Computed values

Q: What does LDA give for Na2InAl [F-43m] (on the lattice of Na2InGa)?
A: The calculated E_g is 0.0 eV.

Q: What does PBEsol give for SnO2 [P42/nmc] (at the lattice parameters of ZrO2)?
A: The average electron effective mass is 0.15 m₀.
Experimentally, unstrained SnO2 (P42/mnm) has an electron mass of 0.3 m_e (density-of-states).

Task: estimate the CHGNet 0.3.0 (machine-learned potential) result for CsCl-type HgLa.
Answer: average volume per atom 30 Å³ per atom
In experiments on it, the volume is 28.25 Å³/atom (diffraction).

Task: estimate the PBE result for Pb4Sr3Ba [Cm] ((001) in-plane biaxial strain of +0.5%).
Answer: maximum first-shell bond length around lead 3.865 Å and strain along the (001) plane normal -0.281 %

Task: estimate the GFN1-xTB (tight binding) result for SiGe [R-3m] (+2% biaxial strain in the (0001) plane).
Answer: lowest zone-centre optic mode frequency (negative when imaginary) 70.16 cm⁻¹

Q: What does PBE give for AuCoMoTi [P4mm] ((001) in-plane biaxial strain of +1.6%)?
A: The a-axis length is 3.217 Å, the lattice parameter c is 5.883 Å, the density ρ is 10.90 g/cc, the mean nearest-neighbor separation is 2.638 Å, the min. Au–1NN distance is 2.738 Å and the maximum first-shell bond length around gold is 3.217 Å.

Task: estimate the rev-vdW-DF2 result for L10 NiCo (at 15 gigapascals).
Answer: lowest zone-centre optic mode frequency (negative when imaginary) 218.2 cm⁻¹

Task: estimate the SCAN result for simple cubic Ge [Pm-3m].
Answer: incompressibility 79 GPa
Experiment gives Ge (diamond, Fd-3m) a bulk modulus of 74.9 GPa (0 K).

Task: estimate the MS2 result for AlDy3N [Pm-3m] (remark: doubtful: it includes the strain energy of another functional's geometry).
Answer: heat of formation -0.9 eV per atom

Task: estimate the PBE result for tetragonal CsO2 [I4/mmm] (at 0.5 GPa).
Answer: electronic density of states near the Fermi level (within about 0.2 eV) 2.212 states/eV per atom, avg. Fermi velocity v_F 0.867 10⁵ m/s, direction-averaged Drude plasma frequency 1.696 eV, basal-plane Drude plasma energy ħω_p 1.292 eV, intraband plasma frequency ω_p (E ∥ c) 2.300 eV and directionally averaged resistivity–mean free path product 15.04 10⁻¹⁶ Ω m²

Q: What does r2SCAN give for NbTiBa2O6 [P4/mmm]?
A: The electronic density of states near the Fermi level (within about 0.2 eV) is 0.208 states/eV per atom.

Task: estimate the PBEsol result for OsNbLi2O6 [R3] ((0001) in-plane biaxial strain of +1.2%).
Answer: electronic density of states near the Fermi level (within about 0.2 eV) 0.566 states/eV per atom

Q: What does HSE06@PBE give for a 2D sheet of MoWO6 (ε_biax = +0.8% in plane) (remark: doubtful)?
A: The electron affinity χ is 6.3 eV.

Task: estimate the HSE06@PBE result for GeSiC2 [P63mc].
Answer: calculated direct gap E_g,dir 4.656 eV

Q: What does PBEsol give for Ba2TiMoO6 [Fm-3m]?
A: The elastic Debye temperature θ_D is 568.7 K.

Task: estimate the PBE+D3(BJ) result for VAsCl [Amm2] (uniaxial [001] strain of -2.4%).
Answer: a-axis length 13.28 Å, lattice constant b 3.157 Å, lattice parameter c 5.025 Å, density ρ 5.086 g/cc, mean nearest-neighbor separation 2.465 Å and min. Cl–1NN distance 2.360 Å

Task: estimate the HSE03 result for SnVGe2 [P-4m2].
Answer: maximum local spin moment 1.481 μ_B

Task: estimate the PBEsol result for Al2InYO6 [R32] (at the lattice parameters of LaYAl2O6) (remark: without LO-TO splitting).
Answer: highest Γ-point phonon frequency 691 cm⁻¹

Task: estimate the WC result for body-centered cubic W.
Answer: electronic density of states near the Fermi level (within about 0.2 eV) 0.467 states/eV per atom, avg. Fermi velocity v_F 8.257 10⁵ m/s, direction-averaged Drude plasma frequency 7.842 eV and directionally averaged resistivity–mean free path product 7.821 10⁻¹⁶ Ω m²
Measurements on it find a plasma energy of 6.41 eV (Drude fit by eye to infrared optical constants). Measurements on W (Im-3m) find a product of resistivity and mean free path of 10.1 10⁻¹⁶ Ω m² (film, by Fuchs' model, Fuchs-Sondheimer fit of resistivity against thickness).

Q: What does PET-OMat-S (machine-learned potential) give for Al2Ga3In3Sb8 [P3m1] (remark: without LO-TO splitting)?
A: The highest Γ-point phonon frequency is 301 cm⁻¹.

Q: What does PBEsol give for Pt3IrAl4 [R3] (-1% uniaxial strain along [0001])?
A: The electronic density of states near the Fermi level (within about 0.2 eV) is 0.442 states/eV per atom, the strain energy per atom is 0.876 meV atom⁻¹ and the axial stress under uniaxial loading (tensile positive) is -1.994 GPa.

Q: What does LDA give for HfTi3Si4 [P21/m] (P21/m order with 40% unlike pairs)?
A: The electronic density of states near the Fermi level (within about 0.4 eV) is 0.369 states/eV per atom and the total energy with respect to the Pm-ordered phase is 4.384 meV atom⁻¹.

Q: What does PBE give for TiSnBa2O6 [P4/mmm] (+1% (110) biaxial strain, out-of-plane dimension fixed)?
A: The strain energy per atom is 2.743 meV atom⁻¹ and the average of the two in-plane principal stresses (tension taken as positive) is 3.412 GPa.

Q: What does PET-OMat-S (machine-learned potential) give for CeMg2Si2-type Pd2BaAs2 (remark: doubtful: it relaxed to a cell whose proportions differ from the given one's by over 8%; without LO-TO splitting)?
A: The highest Γ-point phonon frequency is 209 cm⁻¹.